Computed values

[HSE03] Na6Cl5I in Cmmm: calculated smallest direct gap = 5.567 eV
[DFT-r2SCAN] NbMo in Cmmm, +3% biaxial strain in the (100) plane, other dimensions held: lowest zone-center optical phonon frequency (negative if imaginary) = 184.5 cm-1
[DFT-r2SCAN] ScGaAs2O8 in P-4 (remark: doubtful): direction-averaged hole mass m_h (harmonic mean) = 6.903 m_e
[DFT-PBE] MgCa2TeO6 in Fm-3m: calculated energy gap = 2.58 eV
[DFT-PBEsol] Co2Pd in Cmcm, spin-unpolarized: calculated energy gap = 0.00 eV
[PBE+D3(BJ)] Bi2Sb2Se3Te3 in R3m, uniaxial strain ∥ [1-100]: -1%: cell volume per atom = 29.7 A^3/atom
[DFT-PBEsol] Pd4GeSi in P-6, -1.5% (0001) biaxial strain: lattice parameter a = 6.465 Å, cell parameter along the c axis = 7.098 Å, volumetric mass density = 10.21 g/cm^3, mean nearest-neighbor separation = 2.467 Å, minimum distance from Si to its nearest neighbors = 2.424 Å, longest Si–neighbour distance in the first coordination sphere = 2.570 Å
[DFT-r2SCAN] AlB2-type MgB2: E_f = -0.18 eV per atom [measured: formation enthalpy = -51.5 kJ/mol (calorimetry)]
[SCAN] PbSiGe2 in P-4m2 (remark: doubtful: it includes the strain energy of another functional's geometry): E_f = 0.18 eV per atom
[DFT-PBE] TiMoRu2 in P4/mmm: N(E) within ~0.2 eV of E_F = 0.787 states/eV per atom, ⟨v_F⟩ = 4.240 10⁵ m/s
[DFT (LDA)] Na2H2OSe in Pm, at 12 GPa: cell volume per atom = 11.1 A^3/atom
[WC] Cu2F3 in R-3c: E_f = -1.32 eV per atom
[DFT-PBE] SnGeTe2 in R3m: E_f = -0.18 eV per atom
[MACE-MPA-0 (machine-learned potential)] RuNi3Si8 in P4/mmm (remark: without LO-TO splitting): top zone-centre optical mode = 337 cm-1
[DFT-r2SCAN] wurtzite ZnTe in P63mc: calculated smallest direct gap = 1.674 eV [measured: ZnTe (P63mc): band gap = 2.3 eV (nanostructure, micro-photoluminescence of single nanowires at room temperature)]
[DFT (LDA)] antifluorite K2Se, +3% (001) biaxial strain, out-of-plane dimension fixed: calculated smallest direct gap = 1.913 eV
[MACE-MPA-0 (machine-learned potential)] HfZrGe2O8 in I-4, -4.5% (001) biaxial strain: strain energy = 60.04 meV atom⁻¹, average in-plane stress (tensile positive) = -20.33 GPa
[DFT-r2SCAN] YSc5N6 in Pmmm: direction-averaged hole mass m_h (harmonic mean) = 0.350 m_e
[rev-vdW-DF2] β-SnSe in Cmcm, +1.6% uniaxial strain along [001]: calculated energy gap = 0.34 eV [measured: unstrained SnSe (orthorhombic GeS type, Pnma): band gap = 0.9 eV]
[DFT-PBEsol] GeSi2O6 in C2, +2% uniaxial strain along [001]: lattice parameter a = 8.610 Å, lattice constant b = 4.914 Å, cell parameter along the c axis = 5.615 Å, volumetric mass density = 3.143 g/cm^3, mean nearest-neighbor separation = 1.640 Å, minimum distance from Ge to its nearest neighbors = 1.743 Å
[GFN1-xTB (tight binding)] B6N5P in R3, -1.2% (0001) biaxial strain: cell volume per atom = 6.7 A^3/atom
[PBE+D3(BJ)] W3MoS8 in Imm2, under +0.75% shear between [100] and [010]: calculated smallest direct gap = 1.519 eV [measured: Mo0.25W0.75S2 (alloy, P63/mmc): optical gap = 1.9 eV (1 layer, reflectance contrast at room temperature)]
[DFT-PBE] CuRu2P2I2 in F-43m: cell volume per atom = 21.5 A^3/atom
[DFT-PBEsol] Ga5AlAs5Sb in P3m1: E_f = -0.27 eV per atom